First-principles data

| Compound | Symmetry | Case | Theory | Result | expt. |
|---|---|---|---|---|---|
| monoclinic Na6Cu7O14(1 0 0) | C2/m | - | r²SCAN | surface formation energy 0.50 J/m² | - |
| tetragonal LiNi2H3 | I4/mmm | - | r²SCAN | B0 130 GPa | - |
| orthorhombic Ta10Ni2Rh3(1 0 1) | Pnnm | without spin polarization | r²SCAN | surface formation energy 2.71 J/m² | - |
| rocksalt InAs | - | - | r²SCAN | average volume per atom 23.0 Å3/atom | InAs (F-43m): volume 27.79 Å³/atom (diffraction) |
| orthorhombic BaCdSiTe4 | Ama2 | - | r2SCAN+rVV10 | rigidity modulus 12 GPa; Young modulus 31 GPa | - |
| TlIn3(OH)8F4 | P-1 | - | HSE06+D3 | theoretical band-gap energy 3.65 eV | - |
| hexagonal Bi2Se3 | P6_3mc | - | r2SCAN+rVV10 | formation energy per atom -0.43 eV atom⁻¹ | Bi2Se3 (R-3m): formation enthalpy -140.2 kJ/mol, or -0.2906 eV/atom (298 K) |
| Ni3Ga2Ge | P-6m2 | - | r²SCAN | mass per unit volume 7.77 g/cc; energy above the convex hull of competing phases -13 meV per atom; cohesive energy of the solid 4.29 eV atom⁻¹; density of states at the Fermi energy 0.50 per eV per atom | - |
| monoclinic LuGeSe3 | P2_1/c | - | r2SCAN+D4 | exfoliation energy 31.1 meV/Å²; exfoliation energy without dispersion correction 15.9 meV/Å² | - |
| monoclinic Ba4GeO3 | P2_1/m | - | r²SCAN | formation energy per atom -2.22 eV atom⁻¹ | - |
| tetragonal LaMgPO | P4/nmm | - | HSE | theoretical band-gap energy 2.27 eV | - |
| orthorhombic Ba2SnSe3F2 | Pnma | - | r2SCAN+rVV10 | mass per unit volume 5.48 g/cc; energy above the convex hull of competing phases -55 meV per atom; cohesive energy of the solid 4.66 eV atom⁻¹ | - |
| cubic pyrochlore Sc2Ge2O7 | - | - | r²SCAN | theoretical band-gap energy 4.25 eV | - |
| Mg4Zn3O7 | P63 | - | HSE | theoretical lowest direct bandgap 4.00 eV | - |
| tetragonal SnGe4Si | P4_2/n | - | r2SCAN+rVV10 | average volume per atom 24.5 Å3/atom | - |
| Zr9Pb2C8 | P-3m1 | - | r²SCAN | average volume per atom 15.2 Å3/atom | - |
| monoclinic NaLi2Tl3Cu2In2S10 | C2 | - | r²SCAN | net magnetization 0.00 Bohr magnetons per atom | - |
| beta-AuSe | C2/m | - | HSE | theoretical band-gap energy 0.16 eV | band gap 0.7 eV (β, bulk) |
| rhombohedral Ti2TcFe(02-21) | R-3m | - | r²SCAN | work function Φ 3.76 eV | - |
| triclinic Mg8GaTe6Se3 | P1 | - | HSEsol | theoretical SOC-corrected band gap 0.94 eV; mass per unit volume 3.86 g/cc; energy above the convex hull of competing phases 79 meV per atom | - |
| monoclinic BaIrO3 | C2/m | - | r²SCAN | mass per unit volume 8.94 g/cc; energy above the convex hull of competing phases 11 meV per atom; cohesive energy of the solid 5.35 eV atom⁻¹; density of states at the Fermi energy 0.31 per eV per atom | BaIrO3 (5H, C2/m): density 9.08 g/cm³ (crystallographic density) |
| triclinic Li3Pr8CuTa4O24 | P-1 | - | r²SCAN | mass per unit volume 7.49 g/cc; energy above the convex hull of competing phases 28 meV per atom | - |
| orthorhombic perovskite LaGaO3 | - | element: O, temperature: 1200, vacancies: 2 | PET-MAD corrected by r2SCAN+U, by classical dynamics | log₁₀ Dtr of O (or upper bound) at 1200 K for a vacancy fraction of 2% on its sublattice (classical MD, DFT-corrected potential) -6.18 cm²/s; log₁₀ of the 1200 K O ionic conductivity σ (O vacancy fraction 2%, may be an upper limit) -0.57 log₁₀ of S/cm; activation energy for O diffusion with 2% O vacancies from MD with a DFT-corrected potential 0.48 eV | - |
| AgTi2O5 | Cmcm | bands: r2scan | r²SCAN | energy width W of the d bands nearest the Fermi level 1.10 eV; t_max (frontier d bands) 0.231 eV; spread in frontier d-orbital energies εd 0.00 eV | - |
| tetragonal BaLa2SnOS | P4/nmm | - | r2SCAN+rVV10 | surface energy γ of the lowest-energy face in its most stable termination 0.46 J/m²; WF of the most easily formed facet in its most stable termination 2.22 eV | - |
| monoclinic YPaO4 | C2/m | - | a fit to the RPA's screening (on r2SCAN's bands) | inverse screening radius 1.46 Å⁻¹ | - |
| monoclinic RaGeSi5N8 | Cm | B_Si | the study of a defect (r2SCAN, against HSE06's band edges) | dopant formation energy at mid-gap 0.51 eV | - |
| Mn2Ir3Ge2 | I4/mmm | - | r²SCAN | theoretical band-gap energy 0.00 eV | - |
| Na2Li2Sr2CaSi2N6 | Cm | - | r²SCAN | mass per unit volume 3.38 g/cc; energy above the convex hull of competing phases 82 meV per atom; cohesive energy of the solid 4.19 eV atom⁻¹ | - |
| monoclinic NaAgScInO4(2 0 3) | P2_1/m | - | r²SCAN | surface formation energy 0.96 J/m² | - |
| Cu16BeGa6ZrB8S32 | P-4 | - | r2SCANh | theoretical band-gap energy 1.60 eV | - |
| antifluorite Li2Te | - | - | mBJ | theoretical minimum direct gap minus fundamental gap with the modified Becke–Johnson potential 0.88 eV | - |